{"formula": "GaAl3N3As", "sg": "Pm", "case": "+0.8% uniaxial strain along [100]", "xc": "HSE", "atomic volume [A^3/atom]": 13}
{"formula": "gamma′-GaSe", "sg": "R-3m", "case": "at 3 GPa", "experiment": "GaSe (P63/mmc) at ambient pressure: volume 24.24 Å³/atom (diffraction)", "xc": "HSE06+D3", "atomic volume [A^3/atom]": 23}
{"formula": "CaPbZr2O6", "sg": "Imm2", "xc": "GGA-PBEsol", "atomic volume [A^3/atom]": 13}
{"formula": "AlB2N2P", "sg": "I-4m2", "xc": "PET-OMAD-S+D3(BJ) (machine-learned potential)", "atomic volume [A^3/atom]": 9}
{"formula": "CaLaPd", "sg": "Cmcm", "xc": "r²SCAN", "atomic volume [A^3/atom]": 32}
{"formula": "cubic CdSe", "sg": "F-43m", "case": "biaxially strained by -1.5% in the (111) plane", "experiment": "unstrained CdSe (P63mc): volume 28.05 Å³/atom (diffraction)", "xc": "SevenNet-0 (machine-learned potential)", "atomic volume [A^3/atom]": 29}
{"formula": "GaAlSb2", "sg": "Pmn2_1", "xc": "DFT-LDA", "atomic volume [A^3/atom]": 28}
{"formula": "GeSi6C", "sg": "R3m", "case": "at 15 gigapascals", "xc": "GGA-PBEsol", "atomic volume [A^3/atom]": 16}